Computed values

BaO4Sr [C2/m, monoclinic] | DFT-r2SCAN | average electron effective mass 0.59 m_0
MoTi5 [Cmmm, orthorhombic] | DFT-HSE06 | ΔHf -0.01 eV per atom
Co2Ni3Ag [P4/mmm], -0.75% biaxial strain in the (001) plane | DFT-r2SCAN | lowest zone-centre optic mode frequency (negative when imaginary) 83.62 cm⁻¹
B1 potassium fluoride, +1.6% biaxial strain in the (111) plane | PBEsol+D3(BJ) | E(ε) − E(0) 1.242 meV/atom | average in-plane normal stress (+ tensile, − compressive) 0.851 GPa
quaternary Heusler CoMnNiSn | PBEsol+DMFT | max. long-lived d moment (PM state) 3.611 Bohr magnetons | instantaneous d-shell moment (maximum over sites) 3.747 Bohr magnetons
CuNbO6V [P1, triclinic] | DFT-PBEsol | largest atomic spin magnetic moment 0.574 Bohr magnetons
BaInPtSn2 [Imm2, orthorhombic], -1.6% biaxial strain in the (001) plane | DFT-PBEsol | calculated band-gap energy 0.00 eV
cyclohexaselenium (selenium), at 2 GPa | vdW-DF3-opt2 | volume 23.8 A^3/atom; vs observed: Se (R-3) at ambient pressure: volume = 27.51 Å³/atom (diffraction)
BaHN [Pnma, orthorhombic] | SCAN+rVV10 | volume 17.1 A^3/atom
CdCuGaS3 [Cm, monoclinic], -1.5% biaxial strain in the (001) plane | PET-OMAD-S (machine-learned potential) | E(ε) − E(0) 2.547 meV/atom | average in-plane normal stress (+ tensile, − compressive) -1.363 GPa
AuPt5 [P4/mmm, tetragonal], -1.2% biaxial strain in the (001) plane | HSE12 (remark: doubtful) | E(ε) − E(0) 2.465 meV/atom
BeMg3S4 [Cm] | DFT-r2SCAN | D_calc 2.135 g cm⁻³ | average nearest-neighbor distance ⟨dNN⟩ 2.281 Å | cell length a 12.82 Å | unit cell dimension b 3.835 Å | c-axis lattice parameter 6.739 Å | β (conventional cell) 99.42 °
AuCoSe2 [P6_3/mmc, hexagonal], on the lattice of AuCoS2 | DFT-HSE06 | lowest zone-centre optic mode frequency (negative when imaginary) -28.83 cm⁻¹
B4Nb [P6_3/mmc, hexagonal] | DFT (LDA) | ΔHf -0.24 eV per atom
AlGa5N4P2 [P3m1, trigonal] | DFT-PBEsol | lowest zone-centre optic mode frequency (negative when imaginary) 51.61 cm⁻¹
RbMgH2F [P4/mmm], +0.75% uniaxial strain along [110] | DFT-PBEsol | total (electronic + ionic) dielectric constant 8.5
CsKSe [F-43m, cubic], on the lattice of CsKS | DFT-HSE06 | calculated band-gap energy 2.89 eV
Pb5S3Se2 [R-3m, rhombohedral] | AM05 (remark: doubtful: it includes the strain energy of another functional's geometry) | ΔHf -0.50 eV per atom
AuLa3Ni2 [P4/mmm, tetragonal] | DFT-r2SCAN | mean density of states in a window of roughly ±0.2 eV centred on EF 0.869 states/eV per atom
F6TlV [R-3m, rhombohedral] | DFT (LDA) | ΔHf -2.88 eV per atom
CFO3RbSr [P-6m2, hexagonal] | HISS+SOC | calculated smallest direct gap 6.884 eV
CuIrNbRu [Pmmm, orthorhombic] | DFT-HSE06 | calculated band-gap energy 0.00 eV
delta′-niobium nitride, +1% biaxial strain in the (11-20) plane, other dimensions held | PBEsol+DMFT | max. long-lived d moment (PM state) 0.048 Bohr magnetons | instantaneous d-shell moment (maximum over sites) 1.566 Bohr magnetons | quasiparticle mass enhancement 1.076
Ag2CdS2Se2Si [Pc, monoclinic] | sX-LDA | calculated band-gap energy 1.57 eV